formula, space group, system, method, remark, result, expt.
Pb(OH)3, #1, -, DFT-r2SCAN, -, ΔHf -1.06 eV per atom, -
YbOCl, R-3m, -, DFT-r2SCAN, -, computed electronic band gap 0.60 eV, -
Mn5Co8Al3, #221, -, DFT-r2SCAN, -, average volume per atom 11.4 Å^3/atom, -
cation-ordered orthorhombic zinc titanium nitride, -, -, DFT-PBE, -, crystallographic density Dx 4.79 g/cm3; energy above the convex hull of competing phases 13 meV per atom; cohesion energy 5.08 eV per atom, -
RbAgBr4, P21/c, -, DFT-HSE06, -, computed electronic band gap 1.58 eV, -
TcRhGeAs, #31, -, DFT-r2SCAN, -, ΔHf -0.34 eV per atom, -
Re4Cu3C, #187, -, DFT-r2SCAN, -, magnetic moment per atom 0.00 μB/atom, -
Ca2MnTiO6, #14, -, DFT-PBE, -, crystallographic density Dx 4.24 g/cm3; energy above the convex hull of competing phases 1 meV per atom; cohesion energy 5.90 eV per atom, -
Ho2LuAlS6, #146, -, DFT-HSE06, 4f levels left out, computed minimum direct band gap 3.35 eV, -
MgCr4VS8, #10, -, DFT-r2SCAN, -, maximum local magnetic moment 2.68 Bohr magnetons; Js 0.00 T; FM stabilisation energy against the most favourable competing order -89.5 meV per magnetic atom, -
Cr2C, Pnnm, -, DFT-PBE, -, shear modulus of elasticity 151 GPa; modulus of elasticity 383 GPa, -
LiNbO3-type zinc metastannate, #161, -, r²SCANh, -, average volume per atom 11.1 Å^3/atom, -
Zr2As, #129, -, DFT-r2SCAN, -, average volume per atom 19.8 Å^3/atom, -
KTaF6 (potassium hexafluorotantalate), #148, -, PBE0, -, ΔHf -3.40 eV per atom, -
LaFeSi2, #63, -, DFT-r2SCAN, -, average volume per atom 18.6 Å^3/atom, -
Li5OI3, #123, -, DFT-PBE, -, average volume per atom 20.9 Å^3/atom, -
α-tin monoxide, -, -, r²SCAN+rVV10, -, magnetic moment per atom 0.00 μB/atom, -
K2TaCl6, Fm-3m, -, DFT-PBE, -, ΔHf -1.65 eV per atom, "formation enthalpy -1684 kJ/mol, or -1.939 eV/atom (powder, 298.15 K, National Bureau of Standards evaluation of thermochemical measurements)"
AgAuS, #91, (110)-oriented surface, the study of adsorption in BEEF-vdW (on RPBE's structures), -, BEEF-vdW ensemble standard deviation of the CO adsorption energy 0.17 eV, -
Pr2Co2SiC, #71, -, DFT-PBE, -, crystallographic density Dx 6.72 g/cm3; energy above the convex hull of competing phases -11 meV per atom; D(EF) 0.87 per eV per atom, -
MoPt2, #71, compare: mixture, DFT-PBEsol, -, volume calculated with the PBEsol functional 14.87 Å^3/atom; PBEsol formation energy -0.400 eV per atom, volume 14.77 Å³/atom (diffraction)
CoFeO2(OH)2, #6, -, DFT-r2SCAN, -, crystallographic density Dx 4.90 g/cm3; energy above the convex hull of competing phases 37 meV per atom; cohesion energy 4.49 eV per atom, -
Pb3W2Tc2O13, Fmm2, -, r²SCAN+U, -, average volume per atom 12.8 Å^3/atom, -
CuAlGeSe4, #82, -, DFT-HSE06, -, computed electronic band gap 2.05 eV, CuAlGeSe4 (tetragonal): band gap 2.25 eV
CsCoO2, #43, -, DFT-HSE06, -, computed minimum direct band gap 3.22 eV; crystallographic density Dx 5.14 g/cm3, -
KCrTe2, #227, -, DFT-r2SCAN, -, maximum local magnetic moment 3.40 Bohr magnetons; Js 0.30 T; FM stabilisation energy against the most favourable competing order 36 meV per magnetic atom, -
Tl2CdCl4, #123, -, r²SCAN+rVV10, -, computed electronic band gap 2.75 eV, -
PbBr2 (lead bromide), #225, -, DFT-HSE06, -, computed minimum direct band gap 3.85 eV, "PbBr2 (Pnma): optical gap 3.97 eV (8 K, polarized reflectance)"
UPt2Ge2, #129, -, DFT-PBEsol, -, ΔHf -0.50 eV per atom, -
NaAlS2, #166, compare: structure, PBE against the same structure, -, ΔE_PBE relative to the trial's reported lower-energy structure 44 meV per atom, -
U5C2S2, #166, -, DFT-r2SCAN, -, average volume per atom 18.4 Å^3/atom, -
NaLi2BeAlS4, P21, -, r²SCANh, -, ΔHf -1.40 eV per atom, -